[PBEsol] Mn2InSbO6 (space group R3) (remark: not the ground state): volume = 11.8 Å³ per atom
[PBEsol+D3] ZnO2 (space group Pa-3), +0.5% biaxial strain in the (110) plane: volume = 9.6 Å³ per atom
[r2SCAN] β-cristobalite-type GeO2 (space group I-42d), +1% biaxial strain in the (001) plane: volume = 16.2 Å³ per atom [expt.: unstrained GeO2 (P42/mnm): volume 9.26 Å³/atom (diffraction)]
[PBEsol] AgCu₃Ga₂ (space group P3m1, #156): volume = 13.7 Å³ per atom